Q: What does PET-OMat-S (machine-learned potential) give for tetragonal Al2CuRh [P4mm, No. 99]?
A: The lowest ω_opt(Γ) (< 0 if imaginary) is 135.2 1/cm.

In the lab, unstrained GeO2 (P42/mnm) shows an electronic permittivity of 4.1 (in the basal plane). In the lab, unstrained GeO2 (crystalline, 6-coordinated Ge, P42/mnm) shows a refractive index of 2.016 (at 589 nm, mean over crystal directions if anisotropic).
Q: What does GGA-PBE give for rutile GeO2 [P42/mnm, No. 136] (-3% biaxial strain in the (001) plane, other dimensions held)?
A: The lowest ω_opt(Γ) (< 0 if imaginary) is 129.3 1/cm, the average high-frequency dielectric constant is 4.266 and the mean long-wavelength refractive index is 2.065.

Task: estimate the LDA result for orthorhombic ordered Sn0.5Ge0.5Se0.5Te0.5 [Pmm2, No. 25].
Answer: lowest ω_opt(Γ) (< 0 if imaginary) 29.46 1/cm

Task: estimate the PBE+D3(BJ) result for 1T-TiTe2 [P-3m1, No. 164] (on the lattice of ZrTe2).
Answer: lowest ω_opt(Γ) (< 0 if imaginary) 95.06 1/cm

Task: estimate the SevenNet-l3i5 (machine-learned potential) result for monoclinic Cd4PbS5 [C2/m, No. 12].
Answer: lowest ω_opt(Γ) (< 0 if imaginary) 43.61 1/cm

Task: estimate the PET-MAD-S 1.6 (machine-learned potential) result for monoclinic Mo3NbAs4 [Pm, No. 6].
Answer: lowest ω_opt(Γ) (< 0 if imaginary) 111.9 1/cm

Experimentally, unstrained ZnSe (F-43m) has an electronic permittivity of 5.7. Experimentally, unstrained ZnSe (cubic, F-43m) has a refractive index of 2.6 (single crystal, at 633 nm).
Q: What does GGA-PBE give for ZnSe [P63mc] (on the lattice of ZnS)?
A: The lowest ω_opt(Γ) (< 0 if imaginary) is 27.87 1/cm, the average high-frequency dielectric constant is 6.898 and the mean long-wavelength refractive index is 2.626.

Q: What does MACE-MPA-0+D3(BJ) (machine-learned potential) give for FeSi-type RuGe?
A: The lowest ω_opt(Γ) (< 0 if imaginary) is 124.3 1/cm.

Q: What does GGA-PBEsol give for tetragonal ordered In0.5Al0.5P [P-4m2, No. 115] (+1.6% uniaxial strain along [001])?
A: The lowest ω_opt(Γ) (< 0 if imaginary) is 97.31 1/cm and the average high-frequency dielectric constant is 9.579.

Task: estimate the MACE-MPA-0 (machine-learned potential) result for rhombohedral CdCN2 [R-3m, No. 166].
Answer: lowest ω_opt(Γ) (< 0 if imaginary) 152.8 1/cm

Task: estimate the GGA-PBE result for rhombohedral AlYN2 [R-3m, No. 166].
Answer: lowest ω_opt(Γ) (< 0 if imaginary) 156.2 1/cm and average high-frequency dielectric constant 8.060

Task: estimate the PET-OMAD-S (machine-learned potential) result for monoclinic AlScInN3 [Cm, No. 8].
Answer: lowest ω_opt(Γ) (< 0 if imaginary) 85.17 1/cm

Q: What does GGA-PBE give for 2H-CuAlO2 [P63/mmc] (-2.4% biaxial strain in the (0001) plane)?
A: The lowest ω_opt(Γ) (< 0 if imaginary) is 76.62 1/cm.

Q: What does SevenNet-0 (machine-learned potential) give for wurtzite GaSb [P63mc]?
A: The lowest ω_opt(Γ) (< 0 if imaginary) is 47.08 1/cm.

Task: estimate the PET-OMat-S (machine-learned potential) result for rhombohedral ordered AlP0.5Sb0.5 [R3m, No. 160] (-2% biaxial strain in the (0001) plane).
Answer: lowest ω_opt(Γ) (< 0 if imaginary) 69.15 1/cm

Q: What does PET-OMat-S (machine-learned potential) give for rutile TiO2 [P42/mnm, No. 136] (-1% biaxial strain in the (001) plane)?
A: The lowest ω_opt(Γ) (< 0 if imaginary) is -113.2 1/cm.

Q: What does GGA-PBE give for Ruddlesden-Popper SnBa2O4 [I4/mmm, No. 139] (-3.6% biaxial strain in the (001) plane, other dimensions held)?
A: The lowest ω_opt(Γ) (< 0 if imaginary) is 99.76 1/cm.

Q: What does PET-OMAD-S+D3(BJ) (machine-learned potential) give for trigonal ordered AlSe0.75S0.25 [P3m1, No. 156]?
A: The lowest ω_opt(Γ) (< 0 if imaginary) is -35.23 1/cm.

Q: What does PET-OMat-S (machine-learned potential) give for rhombohedral LiAuI2 [R3m, No. 160]?
A: The lowest ω_opt(Γ) (< 0 if imaginary) is 17.39 1/cm.

Task: estimate the r²SCAN result for a two-dimensional structure of GeBiInTe4.
Answer: lowest ω_opt(Γ) (< 0 if imaginary) -44.00 1/cm

When Sc2Si2O7 (thortveitite, C2/m) at ambient pressure is measured, the refractive index is 1.809 (single crystal, at 589 nm, greatest principal value).
Q: What does GGA-PBEsol give for pyrochlore Sc2Si2O7 [Fd-3m, No. 227] (at 6 GPa)?
A: The lowest ω_opt(Γ) (< 0 if imaginary) is 56.13 1/cm, the average high-frequency dielectric constant is 4.438, the mean long-wavelength refractive index is 2.107 and the Δn (n_e − n_o) is 0.000.

Q: What does MACE-MPA-0 (machine-learned potential) give for tetragonal Nb2W2Ta [I4/mmm, No. 139]?
A: The lowest ω_opt(Γ) (< 0 if imaginary) is 86.20 1/cm.

Q: What does GGA-PBE give for trigonal ordered Cd0.5Zn0.5S [P3m1, No. 156]?
A: The lowest ω_opt(Γ) (< 0 if imaginary) is 34.21 1/cm.

Q: What does GGA-PBE give for ScGaN2 [R-3m] (+0.5% biaxial strain in the (10-10) plane)?
A: The lowest ω_opt(Γ) (< 0 if imaginary) is 114.8 1/cm, the average high-frequency dielectric constant is 9.116 and the mean long-wavelength refractive index is 3.019.